Computed values

When Ag24NbSb7S32 in Cm is calculated with r²SCANh, the density is 4.90 g cm⁻³ and the E_hull (compound itself excluded from the hull) is 1 meV atom⁻¹.
When Ga1 Hg1 Sb1 Te1 in Pmn21 is calculated with r2SCAN, the shear modulus of elasticity is 21 GPa and the elastic modulus is 54 GPa.
We ran r2SCAN on the (114) Mo3 W2 surface in I4/mmm and found that its work function Φ is 3.99 eV.
We ran r2SCAN on Ga1 P15 Tb16 in Im-3m (remark: 4f levels left out) and found that its calculated band gap is 0.00 eV.
We ran r²SCANh on Ag2 Mg1 Si1 Te4 in I-4 and found that its net spin moment is 0.00 μB/atom.
We ran r2SCAN on Ru1 Si1 Zr1 in P-62m and found that its formation enthalpy is -0.99 eV atom⁻¹.
When Ti2TaSn in Fm-3m is calculated with r2SCAN, the formation enthalpy is -0.22 eV atom⁻¹.
When Bi on S's site in Mg2Cd3TeS4 in I-4m2 is calculated with the study of a defect (r²SCAN+rVV10, against HSE06's band edges), the ΔH_f of the defect at E_F = E_VBM + E_g/2 in its most favorable growth limit is 2.04 eV and the defect formation energy E_f (most stable site, E_F at mid-gap, growth conditions favoring the defect) is 2.04 eV.
When GdSI in Pmmn is calculated with r²SCAN+rVV10, the bulk modulus K is 21 GPa.
When MgCu2-type BaPt2 is calculated with r2SCAN, the shear modulus of elasticity is 42 GPa and the elastic modulus is 112 GPa.
When Fe_i in Ga1 N3 Ti4 in P63/mmc is calculated with r2SCAN, the effective volume of one added iron atom is 9.3 Å3 and the change in the cell's net magnetic moment due to a single iron interstitial is 2.26 Bohr magnetons.
When NbFe3Al2 in C2/m is calculated with r2SCAN, the surface energy for the energetically favored orientation and termination is 1.93 J/m^2 and the work function ϕ of the energetically favoured termination of the easiest-to-form crystal face is 4.27 eV.
We ran r2SCAN on the (100) Ca1 Mg1 P2 Pt2 surface in Pmc21 and found that its surface energy is 1.11 J/m^2.
We ran r²SCANh on C2 Ga1 Ta3 in P63/mmc and found that its net spin moment is 0.00 μB/atom.
We ran r²SCAN+rVV10 on the (221) surface of Nb3Te in Pm-3n and found that its surface energy is 2.11 J/m^2.
In experiments on HgSO4 (Pmn21), the band gap is 4.13 eV (298 K, UV-Vis-NIR transmittance). When mercuric sulfate (HgSO4) in Pmn21 is calculated with HSE06, the calculated band gap is 3.19 eV.
When TiAg3 in P4/nmm is calculated with r2SCAN, the lowest energy change on exchanging the positions of two dissimilar atoms is 1.61 eV.
When cubic perovskite strontium lithium hydride is calculated with r2SCAN, the shear modulus of elasticity is 49 GPa and the elastic modulus is 108 GPa.
We ran r2SCAN on F48 In8 Ir1 P7 in P-1 (remark: the magnetic order is undecided) and found that its net spin moment is 0.03 μB/atom.
Experimentally, AlCl3 (C2/m) has a volume of 22.09 Å³/atom (diffraction). When AlCl3 in C2/m is calculated with r2SCAN, the average volume per atom is 23.4 Å³/atom.
We ran HSE06 on Cd4 S1 Te3 in P-43m and found that its hole Fermi surface complexity factor (HSE06) is 1.9, its m_h* in the lightest direction (HSE06) is 0.60 m₀, its m_h* in the heaviest direction (HSE06) is 0.60 m₀, its smallest HSE06 direct gap between the top two valence bands near the band edge is 0.00 eV, its assured hole Fermi surface complexity factor (HSE06) is 1.9 and its assured m*_DOS,h (HSE06) is 0.91 m₀.
When As1 Ga1 S1 Zn1 in R3m is calculated with HSE06, the calculated minimum direct band gap is 1.92 eV and the bandgap calculated with spin–orbit coupling (SOC) is 1.81 eV.
When the (110) C1 Lu1 Rh3 surface in Pm-3m is calculated with r2SCAN, the surface energy is 2.11 J/m^2.
When SiC6P2H18Cl4 in P21/c is calculated with DD-r²SCANH, the calculated band gap is 7.33 eV.
We ran G0W0 from r²SCAN, with the vacuum from r²SCAN on the (010) surface of LiInSe2 in Pna21 and found that its G0W0 ionization potential is 7.34 eV and its G0W0 electron affinity is 4.20 eV.
We ran r2SCAN on O8 Sr1 Th1 V2 in I-4m2 and found that its calculated band gap is 3.44 eV.
We ran revTPSS on Al5 Ho1 Ni2 in Immm and found that its formation enthalpy is -0.54 eV atom⁻¹.
When double perovskite Sr2CaTeO6 is calculated with HSE06, the smallest vertical energy difference, up to 5 eV, between the electron band and the next band near the conduction band edge in HSE06 is 0.44 eV.
When Be_i in Ga3 Sc2 Zn3 in Pmmm is calculated with r2SCAN, the binding energy of a single interstitial Be atom is -0.21 eV, the effective volume of one added beryllium atom is 6.1 Å3 and the change in the cell's net magnetic moment due to a single beryllium interstitial is 0.00 Bohr magnetons.
When As3 Cd2 K1 Mg2 in R-3m is calculated with r2SCAN, the calculated band gap is 0.61 eV.
We ran r2SCAN on Ho1 Mg1 Ni1 in Cmcm and found that its shear modulus of elasticity is 30 GPa and its elastic modulus is 78 GPa.
When Bi2 Sr1 Te4 in Pnma is calculated with r2SCAN, the formation enthalpy is -0.73 eV atom⁻¹.